First-principles data

compound & symmetry & system & experimental value & functional & volume [Å³/atom] \\
\hline
hafnium ditelluride (HfTe$_2$) & P$\bar{3}$m1 & - & - & PBE+D3(BJ) & 29 \\
TiSi$_2$O$_6$ & C2 & (001)-plane biaxial strain: -2% & - & DFT (PBE) & 15 \\
GeAlAsSe & P4/mmm & - & - & DFT (PBE) & 20 \\
rock-salt silver(I) chloride & Fm$\bar{3}$m & - & volume 21.33 Å³/atom (diffraction) & r2SCAN meta-GGA & 21 \\
Ti$_2$Co$_{12}$P$_7$ & P$\bar{6}$ & - & - & DFT (PBEsol) & 11 \\
marcasite-type RuAs2 & Pnnm & at 16 GPa & RuAs2 (Pnnm) at ambient pressure: volume 16.61 Å³/atom (diffraction) & r2SCAN meta-GGA & 16 \\
Sn3Ge5 & Pm & +1% biaxial strain in the (001) plane & - & DFT (PBEsol) & 28 \\
Ir$_6$Pt & R$\bar{3}$m & uniaxial strain ε = +0.5% along [0001] & - & DFT (PBE) & 15 \\
Ti$_3$W$_2$VN$_6$ & Amm2 & P = 6 GPa & - & DFT (PBE) & 9 \\
ordered Hf$_{0.5}$Zr$_{0.5}$O$_2$ & Pban & - & - & DFT (PBEsol) & 11 \\
GeSi5N8 & Pm & -2% uniaxial strain along [100] & - & GFN1-xTB (tight binding) & 11 \\
TiGeSi$_2$O$_8$ & P3m1 & P = 20 GPa & - & PET-OMAD-S (machine-learned potential) & 17 \\